{"compound": "CaPPt3", "space_group": "P4/nmm", "method": "r2SCAN meta-GGA", "shear modulus μ [GPa]": 61.4, "Young's modulus E [GPa]": 163, "Poisson ratio": 0.32, "ρ_calc [g cm⁻³]": 12.4, "K [GPa]": 152, "elastic anisotropy (universal index)": 0.14}
{"compound": "Cr5CsSe8", "space_group": "C2/m", "method": "r2SCAN meta-GGA", "shear modulus μ [GPa]": 32.2, "Young's modulus E [GPa]": 80.2, "Poisson ratio": 0.25, "ρ_calc [g cm⁻³]": 5.42, "K [GPa]": 51.0, "elastic anisotropy (universal index)": 0.43}
{"compound": "C13H15NO3", "space_group": "P-1", "method": "r2SCAN+rVV10", "shear modulus μ [GPa]": 6.1, "Young's modulus E [GPa]": 16.0, "Poisson ratio": 0.30, "ρ_calc [g cm⁻³]": 1.41, "K [GPa]": 11.8, "elastic anisotropy (universal index)": 4.2}
{"compound": "Mg5Ag4Ge", "space_group": "P4/mmm", "method": "r2SCAN meta-GGA", "shear modulus μ [GPa]": 26.0, "Young's modulus E [GPa]": 69.1, "Poisson ratio": 0.33, "ρ_calc [g cm⁻³]": 5.71, "K [GPa]": 68.2, "elastic anisotropy (universal index)": 3.2}
{"compound": "C16H15N3", "space_group": "P-1", "method": "r2SCAN+rVV10", "shear modulus μ [GPa]": 4.1, "Young's modulus E [GPa]": 11.1, "Poisson ratio": 0.34, "ρ_calc [g cm⁻³]": 1.39, "K [GPa]": 11.0, "elastic anisotropy (universal index)": 4.9}
{"compound": "Ba4Bi3NaO12", "space_group": "Im-3m", "method": "r2SCAN meta-GGA", "shear modulus μ [GPa]": 61.9, "Young's modulus E [GPa]": 155, "Poisson ratio": 0.25, "ρ_calc [g cm⁻³]": 7.37, "K [GPa]": 103, "elastic anisotropy (universal index)": 0.15}
{"compound": "Sc4Ga2Al5", "space_group": "P2/m", "method": "r2SCAN meta-GGA", "shear modulus μ [GPa]": 58.3, "Young's modulus E [GPa]": 143, "Poisson ratio": 0.22, "ρ_calc [g cm⁻³]": 3.70, "K [GPa]": 84.6, "elastic anisotropy (universal index)": 0.64}
{"compound": "MnO3Y", "space_group": "P63cm", "method": "r2SCAN+U", "shear modulus μ [GPa]": 77.1, "Young's modulus E [GPa]": 200, "Poisson ratio": 0.30, "ρ_calc [g cm⁻³]": 5.12, "K [GPa]": 162, "elastic anisotropy (universal index)": 0.39, "expt.": "density = 5.14 g/cm³ (hexagonal, single crystal)"}
{"compound": "CuPbPr", "space_group": "P63/mmc", "method": "r2SCAN meta-GGA", "shear modulus μ [GPa]": 42.3, "Young's modulus E [GPa]": 106, "Poisson ratio": 0.25, "ρ_calc [g cm⁻³]": 9.15, "K [GPa]": 66.1, "elastic anisotropy (universal index)": 0.38}
{"compound": "Ca2Pt2Si", "space_group": "Fdd2", "method": "r2SCAN meta-GGA", "shear modulus μ [GPa]": 38.8, "Young's modulus E [GPa]": 101, "Poisson ratio": 0.30, "ρ_calc [g cm⁻³]": 7.91, "K [GPa]": 83.5, "elastic anisotropy (universal index)": 0.28}
{"compound": "NaO5PTe", "space_group": "P-1", "method": "r2SCAN meta-GGA", "shear modulus μ [GPa]": 26.0, "Young's modulus E [GPa]": 64.1, "Poisson ratio": 0.23, "ρ_calc [g cm⁻³]": 4.09, "K [GPa]": 29.5, "elastic anisotropy (universal index)": 5.7}
{"compound": "F5HNa6", "space_group": "C2/m", "method": "r2SCAN meta-GGA", "shear modulus μ [GPa]": 32.6, "Young's modulus E [GPa]": 79.7, "Poisson ratio": 0.22, "ρ_calc [g cm⁻³]": 2.63, "K [GPa]": 47.8, "elastic anisotropy (universal index)": 0.18}
{"compound": "InSbSe4", "space_group": "P2/m", "method": "r2SCAN+rVV10", "shear modulus μ [GPa]": 17.9, "Young's modulus E [GPa]": 45.4, "Poisson ratio": 0.27, "ρ_calc [g cm⁻³]": 5.88, "K [GPa]": 26.4, "elastic anisotropy (universal index)": 3.2}
{"compound": "Au2Ga2Mg2Y", "space_group": "R-3m", "method": "r2SCAN meta-GGA", "shear modulus μ [GPa]": 35.7, "Young's modulus E [GPa]": 93.1, "Poisson ratio": 0.31, "ρ_calc [g cm⁻³]": 7.99, "K [GPa]": 72.6, "elastic anisotropy (universal index)": 1.1}
{"compound": "rock salt HK", "method": "r2SCAN meta-GGA", "shear modulus μ [GPa]": 11.2, "Young's modulus E [GPa]": 26.7, "Poisson ratio": 0.19, "ρ_calc [g cm⁻³]": 1.47, "K [GPa]": 14.5, "elastic anisotropy (universal index)": 0.12, "expt.": "density = 1.43 g/cm³ (B1), bulk modulus = 15.6 GPa (powder, high-pressure X-ray diffraction)"}
{"compound": "AlTi4Zn3", "space_group": "Pmmm", "method": "r2SCAN meta-GGA", "shear modulus μ [GPa]": 67.7, "Young's modulus E [GPa]": 170, "Poisson ratio": 0.25, "ρ_calc [g cm⁻³]": 5.53, "K [GPa]": 115, "elastic anisotropy (universal index)": 1.5}